Simulation summary

MnPb2O3 in Immm, orthorhombic was studied in HSE06 (remark: not the ground state), where its net magnetic moment equals 0.62 μB/atom.
Within HSE06, RuScBa2O6 in R-3m, rhombohedral (at the lattice parameters of Ba2LaRuO6) is found to have a net magnetic moment of 0.30 μB/atom.
Within DD-RSH-CAM, NiSiO3 in R-3, rhombohedral is found to have a net magnetic moment of 0.40 μB/atom.
Within LDA+U, VMnInCl6 in P312, trigonal is found to have a net magnetic moment of 0.78 μB/atom.
Within HSE06, Au2Ti in I4/mmm, tetragonal (ε_[100] = +2.4%, uniaxial) is found to have a net magnetic moment of 0.26 μB/atom.
Within r2SCAN+D3(BJ), VAl3O4Cl4 in Fmm2, orthorhombic (at the lattice parameters of Sc3VO4Cl4) is found to have a net magnetic moment of 0.17 μB/atom.
cubic perovskite FeBaO3 was studied in r2SCAN+SOC, where its net magnetic moment equals 0.80 μB/atom. Measurements on FeBaO3 (Pm-3m) find a saturation moment per atom of 0.7 μB (cubic perovskite, powder, in a saturating field, magnetisation).
MnZnSe2 in P-4m2 was studied in LDA+U, where its net magnetic moment equals 0.00 μB/atom.
Within PBEsol, CoIr5 in P4/mmm, tetragonal is found to have a net magnetic moment of 0.21 μB/atom.
NiCuBa2O4 in C2/m, monoclinic (-1% (001) biaxial strain) was studied in PBEsol, where its net magnetic moment equals 0.12 μB/atom.
NiYScSiO6 in R3 was studied in PBEsol+SOC, where its net magnetic moment equals 0.20 μB/atom.
Within LDA, Mn3Cd3S2Se4 in P-3m1, trigonal (remark: not the ground state) is found to have a net magnetic moment of 1.16 μB/atom.
Within B1WC, InRuBa2O6 in Fm-3m, cubic (remark: not the ground state) is found to have a net magnetic moment of 0.30 μB/atom.
Within PBEsol, GaCoMn2 in P4mm, tetragonal (remark: doubtful) is found to have a net magnetic moment of 0.54 μB/atom. Measurements on GaCoMn2 (F-43m) find a saturation moment per atom of 0.5125 μB (polycrystal, 5 K, SQUID VSM magnetisation).
Within LDA (VWN), VWS3Se in P3m1, trigonal is found to have a net magnetic moment of 0.06 μB/atom.
LiTiTe2 in P-3m1 was studied in r2SCAN, where its net magnetic moment equals 0.25 μB/atom.
Within r2SCAN-L, Fe2Ca3O5 in Immm, orthorhombic is found to have a net magnetic moment of 0.65 μB/atom.
Within SCAN, CuSrF4 in I4/mcm, tetragonal is found to have a net magnetic moment of 0.17 μB/atom.
Bi2CeLi3 in P-3m1, trigonal (-1.5% (10-10) biaxial strain) was studied in r2SCAN+SOC, where its net magnetic moment equals 0.17 μB/atom.
MoTaS3Te in P3m1, trigonal (-1% (0001) biaxial strain) was studied in r2SCAN+SOC (remark: doubtful: a missing or small moment may come from starting with too little spin, or none), where its net magnetic moment equals 0.01 μB/atom.
Within LAK, CoBaSiO6 in P312, trigonal (remark: not the ground state) is found to have a net magnetic moment of 0.33 μB/atom.
Within PBEsol, Au2V3 in I4/mmm, tetragonal (at the lattice parameters of Ta3Au2) is found to have a net magnetic moment of 0.12 μB/atom.
AgCo7 in Fm-3m, cubic was studied in LDA, where its net magnetic moment equals 1.37 μB/atom.
GdTaO4 in P2/c was studied in HSE06, where its net magnetic moment equals 1.17 μB/atom. Measurements on GdTaO4 (C2/c) find a saturation moment per atom of 1.147 μB (powder, saturating magnetisation at 2 K and 9 T).
CoFeSi2 in C2/m, monoclinic was studied in optPBE-vdW, where its net magnetic moment equals 0.26 μB/atom.
Within PBEsol, PbFeF6 in R-3, rhombohedral (at the lattice parameters of FeSnF6) is found to have a net magnetic moment of 0.25 μB/atom.
Within r2SCAN, TiMnTe4 in P-3m1 (at 0.5 GPa) is found to have a net magnetic moment of 0.52 μB/atom.
Within r2SCAN+SOC, L10 FeNi in P4/mmm, tetragonal (+1.2% [001]/[100] shear strain) is found to have a net magnetic moment of 1.77 μB/atom. Experimentally, unstrained Fe0.5Ni0.5 (alloy, Fm-3m) has a saturation moment per atom of 1.65 μB (magnetisation).
MoTaHf2S4Se4 in C2/m, monoclinic was studied in PBEsol+SOC (remark: not the ground state), where its net magnetic moment equals 0.00 μB/atom.
V2SSeTe2 in R3m, rhombohedral was studied in LDA, where its net magnetic moment equals 0.21 μB/atom.
Within r2SCAN+rVV10, AlNiF6 in C2/m, monoclinic (at the lattice parameters of PtAlF6) is found to have a net magnetic moment of 0.12 μB/atom.
Within BLYP+SOC, Sn4GaZnMn6 in P6/mmm, hexagonal is found to have a net magnetic moment of 1.12 μB/atom.